crystal & space group & system & experiment & method & result \\
\hline
Mg$_{2}$Cd$_{2}$HgTe$_{5}$ & R3m, no. 160 & (0001) in-plane biaxial strain of -1.2% & - & HSE06 hybrid DFT & lowest zone-centre optic mode frequency (negative when imaginary) 19.53 1/cm \\
TiIr$_{5}$P & P4/mmm, no. 123 & - & - & r2SCAN meta-GGA & density ρ 17.21 g/cm^3; average nearest-neighbor distance ⟨d$_{NN}$⟩ 2.492 Å; lattice parameter a 3.902 Å; c-axis length 6.590 Å; mean first-shell distance ⟨R⟩ for the Ir site 2.600 Å \\
CaPd$_{3}$Ge & P4mm, no. 99 & - & - & r2SCAN meta-GGA & cell volume per atom 18.5 Å³ per atom \\
W$_{2}$IrCu & I4/mmm, no. 139 & - & - & r2SCAN meta-GGA & cell volume per atom 14.4 Å³ per atom \\
bismuth niobate & I4$_{1}$/a, no. 88 & - & BiNbO4 (P-1): volume 13.55 Å³/atom (diffraction) & AM05 & cell volume per atom 13.4 Å³ per atom \\
MgV$_{2}$Te$_{4}$ & C2/m, no. 12 & - & - & r2SCAN meta-GGA & lattice parameter a 14.83 Å; unit cell dimension b 4.003 Å; c-axis length 6.760 Å; density ρ 5.825 g/cm^3; average nearest-neighbor distance ⟨d$_{NN}$⟩ 2.761 Å; lattice parameter β (conventional cell) 115.3 ° \\
ilmenite-type zinc metagermanate & - & - & a = 4.957, c = 13.86 Å (ilmenite type, high-pressure phase) & r2SCAN meta-GGA & lattice parameter a 4.976 Å; c-axis length 13.86 Å; density ρ 6.233 g/cm^3; average nearest-neighbor distance ⟨d$_{NN}$⟩ 1.899 Å; min. NN distance for Zn 1.997 Å \\
BaIn$_{2}$ & Imma, no. 74 & (001) in-plane biaxial strain of -1.5% & - & DFT (PBEsol) & cell volume per atom 30.6 Å³ per atom \\
Rh$_{3}$Si & I4/mcm, no. 140 & - & - & PET-OMAD-S (machine-learned potential) & cell volume per atom 13.1 Å³ per atom \\
silicon disulfide & Ibam, no. 72 & at p = 6 GPa & SiS2 (I-42d) at ambient pressure: volume 21.34 Å³/atom (diffraction) & rVV10 & cell volume per atom 20.0 Å³ per atom \\
ScCuIn & F-43m & - & - & r²SCAN+rVV10 & ΔE$_{f}$ -0.33 eV atom⁻¹ \\
wurtzite InP & P63mc & +1.5% uniaxial strain along [1-100] & - & PBEsol+D3 & ΔE vs. the undeformed cell 1.510 meV per atom; uniaxial stress (+ tensile, − compressive) 1.277 GPa \\